First-principles data

MnAl3 (space group P63/mmc) (double counting: fixed, bands: r2scan, kelvin: 600) was studied in r2SCAN+DMFT at 600 K with a fixed double counting, paramagnetic, with an assumed rate for phonons, where its resistivity at 600 K by DMFT equals 135 μΩ cm. a (10-11)-oriented MgZrN2 surface (space group P3m1) was studied in r²SCAN (remark: may be polar), where its surface energy equals 1.60 J/m². a (100)-oriented ordered ZnSn0.5Ge0.5P2 surface (space group I-4) was studied in r²SCAN, where its surface energy equals 0.88 J/m². In experiments on BaSi2 (P-3m1), the density is 4.26 g/cm³ (high-pressure form, EuGe2 type). EuGe2-type barium disilicide was studied in r²SCAN, where its density equals 4.17 g/cm³, its energy above competing phases equals 41 meV/atom and its states at Fermi level equals 0.28 per eV per atom. Cd5TeS4 (space group I-4) (temperature: 600, bands: hse06, carriers: electrons, doping: 19) was studied in AMSET without the carriers' screening of phonons (r2SCAN's bands fitted to HSE06's, with spin-orbit coupling), where its mobility of electrons at 600 K by AMSET equals 104 cm²/(V s), its mobility of electrons at 600 K by AMSET along the second-best axis equals 105 cm²/(V s), its share of polar phonons in the pure crystal's scattering of electrons at 600 K equals 95 %, its rate at which polar phonons scatter electrons in the pure crystal at 600 K equals 95.7 per ps, its mobility with 10¹⁹ electrons per cm³ at 600 K by AMSET equals 80 cm²/(V s) and its conductivity with 10¹⁹ electrons per cm³ at 600 K by AMSET equals 128 S/cm. Experiment gives CsCuO2 (Cmcm) a volume of 21.59 Å³/atom (diffraction). Within r2SCAN+U, CsCuO2 (space group Cmcm) is found to have a volume of 21.9 Å³ per atom. a (11-20)-oriented ZrTi2 surface (space group P6/mmm) was studied in r²SCAN, where its surface energy equals 1.95 J/m². Hf5Te4 (space group I4/m) was studied in r²SCAN, where its bulk modulus equals 83 GPa. Within r²SCAN, a (110)-oriented KSc2F7 surface (space group Cmmm) is found to have an ionization potential of 9.03 eV. ZnBeTe2 (space group P-4m2) was studied in r²SCAN, where its density equals 5.35 g/cm³, its energy above competing phases equals 19 meV/atom and its cohesive energy equals 2.95 eV/atom. double perovskite Ba2InSbO6 (start: r²SCAN) was studied in G0W0@r2SCAN, where its least direct gap by G0W0 from r2SCAN equals 3.23 eV and its excess of the least direct gap over the band gap by G0W0 from r2SCAN equals 0.00 eV. GeV2O6 (space group P42/mnm) was studied in r2SCAN+U, where its bulk modulus equals 262 GPa. Within r²SCAN, Gd2Au3In5 (space group Cmc21) is found to have an energy of formation of -0.60 eV per atom. Within Boltzmann equation in r2SCAN, MgHg2Se3 (space group Cc) (temperature: 300, grain: 20) is found to have a mean width of the phonons, as a share of their frequency, at 300 K by the Boltzmann equation in r2SCAN of 9.10 %. Within phonons alone in PBEsol, at 300 K, scandium monogermanide (space group Cmcm) is found to have a mean free path of electrons at 300 K of 8.8 nm. Sc3FeAl3Ge2 (space group P-62m) was studied in Meep, on r2SCAN, where its wire-grid extinction ratio at 248 nm equals 30.4 dB and its wire-grid transmittance at 248 nm equals 47 %.